Simulation summary

Compound; Space group; Case; Functional; Remark; Theoretical band gap [eV]; observed
TlI; -; sheet, +6% biaxial strain in its plane; PBE0@PBE; -; 4.4; -
MoC; No. 194; in the unit cell of MoN; AM05; -; 0.0; unstrained MoC (NaCl type, Fm-3m): band gap = 0 eV (a metal, no gap)
Na2PtH6; Fm-3m; +2% biaxial strain in the (001) plane; GW (G0W0 from PBE); -; 5.8; -
CsH2AsO4; P21/m; +1% uniaxial strain along [100], other dimensions held; HSE06@PBE; -; 5.7; -
In2AsSb; No. 115; -; PBE0; doubtful: the run may have ended in a false, metastable or unconverged electronic or spin state; 0.0; InAs0.50Sb0.50 (alloy, zinc blende, F-43m): band gap = 0.11 eV (film, 5 K, magneto-infrared transmission)
SnGeSi6; No. 160; -; GW (G0W0 from PBEsol); -; 0.5; -
ScSbSTe2; R3m; on the lattice of InSbSTe2; HSE06; -; 1.4; -
rock-salt NaCl; -; -; LDA; -; 4.7; optical gap = 7.9 eV (lowest absorption peak)